Calculations on V3Au2 (I4/mmm, #139) (at the lattice parameters of Ta3Au2) with DFT (PBEsol) yield a density of states within about 0.2 eV of the Fermi energy of 0.997 states/eV per atom, a near-EF spin polarization of -2.42 % and a maximum site-projected spin moment of 0.518 μB.

Calculations on Hf3TiN (Pm-3m, #221) with DFT (r2SCAN) yield a density of states within about 0.2 eV of the Fermi energy of 0.943 states/eV per atom.

With TM, we obtain for Al4AsSb3 (P-4m2) a hole effective mass (harmonic mean over directions) of 0.218 mₑ.

With DFT (r2SCAN), we obtain for FeGa (Pm-3m, #221) (at the lattice parameters of FeAl) a density of states within about 0.2 eV of the Fermi energy of 0.952 states/eV per atom, an average band velocity magnitude at EF of 3.773 10⁵ m/s, a near-EF spin polarization of -65.35 % and a maximum site-projected spin moment of 2.174 μB.

Calculations on Ga5AlP4As2 (P3m1, #156) with DFT (PBEsol) (remark: doubtful) yield a static dielectric constant κ of 14.9.

With DFT (r2SCAN), we obtain for Ti4InMgC2 (P-6m2, #187) a mean atomic volume of 15.2 Å³/atom.

With evGW@r2SCAN, we obtain for GaBNAs (P-6m2, #187) (-0.5% biaxial strain parallel to (0001)) a calculated Eg (direct) of 0.592 eV.

With r2SCAN+D3(BJ), we obtain for Ba2V2Se2OF2 (I4/mmm) (remark: not the ground state) a net magnetization of 0.67 μ_B/atom.

Calculations on CaHgO2 (P63/mmc, #194) with r2SCAN+D3(BJ)-ATM (remark: without LO-TO splitting) yield a maximum zone-center phonon frequency (no LO-TO splitting) of 741 cm^-1.

With DFT (PBEsol), we obtain for InAuNiSn (P3m1, #156) (-0.75% biaxial strain parallel to (11-20)) (remark: doubtful) a strain energy of 0.895 meV per atom.

With DFT (LDA), we obtain for MgHfZn (I4mm, #107) a mean atomic volume of 17.8 Å³/atom.

With PET-OMat-S (machine-learned potential), we obtain for SrSnO3 (C2/m, #12) an average κL at 300 K of 5.193 W/mK and a mean phonon thermal conductivity κph at 300 K, excluding phonon-isotope scattering of 5.213 W/mK. Measurements on SrSnO3 (Pnma) find a thermal conductivity of 4.5 W/(m K) (polycrystal, 295 K).

With DFT (r2SCAN), we obtain for TaOCl2Br (C2/m, #12) (remark: doubtful: it includes the strain energy of another functional's geometry) a ΔHf of -1.95 eV atom⁻¹.

With DFT (PBEsol), we obtain for Al2B3N4Sb (Imm2, #44) (remark: without LO-TO splitting) a maximum zone-center phonon frequency (no LO-TO splitting) of 962 cm^-1.

Calculations on Ba4Li3AgP4 (Imm2, #44) with DFT (PBEsol) yield a longitudinal wave velocity of the polycrystalline aggregate of 4.463 km s⁻¹, a polycrystalline transverse sound velocity of 2.679 km s⁻¹ and a Debye temperature (elastic) of 302.9 K.

Calculations on TiW2Co (Imm2) with HSEsol yield a density of states within about 0.2 eV of the Fermi energy of 0.450 states/eV per atom, a near-EF spin polarization of 8.10 % and a maximum site-projected spin moment of 1.909 μB.